Computed values

crystal, space group, case, functional, result, measured
wurtzite InP, P63mc, +2% biaxial strain in the (0001) plane, PET-OMAD-S+D3(BJ) (machine-learned potential), volume 25 Å³/atom, unstrained InP (F-43m): volume = 25.27 Å³/atom (diffraction)
GeSiO4, C2, -, HSE06@PBE, theoretical smallest direct gap 6.056 eV, -